{"formula": "CdAgCuAuSc₄", "sg": "R3m", "case": "(1,1) superlattice", "xc": "SevenNet-0 (machine-learned potential)", "volume per atom [Å³/atom]": 20}
{"formula": "FeKO₃", "sg": "Pm3̄m", "xc": "OFR2", "net spin moment [Bohr magnetons per atom]": 0.8}
{"formula": "In2SeS", "case": "sheet, two layers, turned 180°, S over Se", "xc": "DFT (LDA)", "remark": "doubtful", "valence band maximum below the vacuum level [eV]": 5.9}
{"formula": "Ni₂VHfGe₂", "sg": "Pmm2", "case": "(1,1) superlattice", "xc": "LAK", "DOS within ~0.4 eV of EF [states/eV per atom]": 0.668, "spin polarisation of the electronic states near the Fermi level [%]": 16.41, "max. atomic spin moment ms [μ_B]": 1.845}
{"formula": "Ni₃Ir₃Zr₂", "sg": "Pmmm", "xc": "DFT (r2SCAN)", "DOS within ~0.4 eV of EF [states/eV per atom]": 0.760}
{"formula": "AgRuMg₂", "sg": "P4/mmm", "xc": "PET-OMAD-S (machine-learned potential)", "stiffness matrix element C44 [GPa]": 74.09, "largest normal-mode wavenumber at the simulation cell's Brillouin-zone center [1/cm]": 316.6, "Poisson's ratio from the Hill-averaged bulk and shear moduli": 0.285, "speed of sound (longitudinal, polycrystalline) [km s⁻¹]": 5.006, "polycrystalline shear wave velocity [km s⁻¹]": 2.746, "Debye temperature from elastic constants [K]": 363.1}
{"formula": "TmCd3", "sg": "Pm-3m", "xc": "DFT (r2SCAN)", "DOS within ~0.4 eV of EF [states/eV per atom]": 1.529, "spin polarisation of the electronic states near the Fermi level [%]": -60.70, "max. atomic spin moment ms [μ_B]": 1.397}
{"formula": "WZrSe₄", "sg": "R3m", "case": "(1,1) superlattice", "xc": "optB86b-vdW", "DOS within ~0.4 eV of EF [states/eV per atom]": 0.290}
{"formula": "PtNiMo₂", "sg": "Pmm2", "case": "(3,3) superlattice", "xc": "DFT (r2SCAN)", "ρ [g/cm^3]": 13.12, "average nearest-neighbour interatomic distance [Å]": 2.630, "lattice constant a [Å]": 2.685, "b-axis length [Å]": 13.03, "lattice constant c [Å]": 4.836, "average nearest-neighbor distance around Pt (CN = 12) [Å]": 2.739}
{"formula": "GaAl₄Co₄Ge", "sg": "P3̄m1", "case": "(1,1) superlattice", "xc": "DFT (r2SCAN)", "ρ [g/cm^3]": 6.080, "average nearest-neighbour interatomic distance [Å]": 2.403, "lattice constant a [Å]": 3.964, "lattice constant c [Å]": 9.754, "average nearest-neighbor distance around Ge (CN = 6) [Å]": 2.388, "average nearest-neighbor distance around Ga (CN = 6) [Å]": 2.393}
{"formula": "CaCoAuSiGe", "sg": "P-4m2", "case": "4 + 4 superlattice", "xc": "PET-OMat-S (machine-learned potential)", "volume per atom [Å³/atom]": 18}
{"formula": "Al₃ZrHf", "sg": "Cc", "case": "(2,2) superlattice", "xc": "DFT (r2SCAN)", "ρ [g/cm^3]": 6.385, "average nearest-neighbour interatomic distance [Å]": 2.720, "lattice constant a [Å]": 5.530, "b-axis length [Å]": 9.532, "lattice constant c [Å]": 7.443, "β angle of the conventional unit cell [°]": 111.6}
{"formula": "NiCuCo₄Ru₆", "sg": "P3m1", "case": "(1,1) superlattice", "xc": "MACE-MPA-0 (machine-learned potential)", "Voigt–Reuss–Hill shear modulus [GPa]": 115.7, "VRH-averaged elastic modulus E [GPa]": 296.9, "stiffness matrix element C11 [GPa]": 425.1, "stiffness matrix element C12 [GPa]": 161.2, "stiffness matrix element C13 [GPa]": 122.6, "stiffness matrix element C33 [GPa]": 394.4}
{"formula": "IrRuGaTi", "sg": "P3m1", "case": "(3,3) superlattice", "xc": "DFT (PBEsol)", "bulk modulus [GPa]": 242}
{"formula": "BSiGeAs", "sg": "P4̄", "case": "(2,2) superlattice", "xc": "DFT (r2SCAN)", "calculated E_gap [eV]": 0.2}
{"formula": "CuLiBaO₂", "sg": "P4̄m2", "case": "(2,2) superlattice", "xc": "DFT (r2SCAN)", "calculated E_gap [eV]": 2.4}
{"formula": "Ba2Ga6SiGe", "sg": "Amm2", "case": "1 + 1 superlattice", "xc": "DFT (PBEsol)", "calculated E_gap [eV]": 0.0}
{"formula": "SnFeNbLi", "sg": "F4̄3m", "xc": "PBEsol+DMFT", "maximum PM-phase persistent d-shell moment [μ_B]": 0.062, "largest instantaneous d-electron local moment [μ_B]": 1.749}
{"formula": "InAlK₂Sb₂", "sg": "Cm", "case": "(3,3) superlattice", "xc": "hybrid DFT (HSE06)", "ρ [g/cm^3]": 3.674, "average nearest-neighbour interatomic distance [Å]": 3.003, "lattice constant a [Å]": 34.10, "b-axis length [Å]": 4.593, "lattice constant c [Å]": 8.139, "β angle of the conventional unit cell [°]": 99.58}
{"formula": "GaLaTe₂", "sg": "Pmn2₁", "xc": "DFT (PBEsol)", "median of the optical transition energies [eV]": 2.904, "directionally averaged hole effective mass (harmonic mean) [m₀]": 0.353}
{"formula": "Mo₂B₃", "sg": "Cmcm", "xc": "MACE-MPA-0 (machine-learned potential)", "bulk modulus [GPa]": 332}
{"formula": "GaPtLaN", "sg": "P4/nmm", "xc": "PET-OMat-S (machine-learned potential)", "volume per atom [Å³/atom]": 18}
{"formula": "AgHgGa2O4", "sg": "P-6m2", "xc": "hybrid DFT (HSE06)", "DOS within ~0.4 eV of EF [states/eV per atom]": 0.178}
{"formula": "gallium (Ga)", "sg": "Cmcm", "xc": "SOGGA", "volume per atom [Å³/atom]": 18, "experiment": "volume 18.68 Å³/atom (257 K, diffraction)"}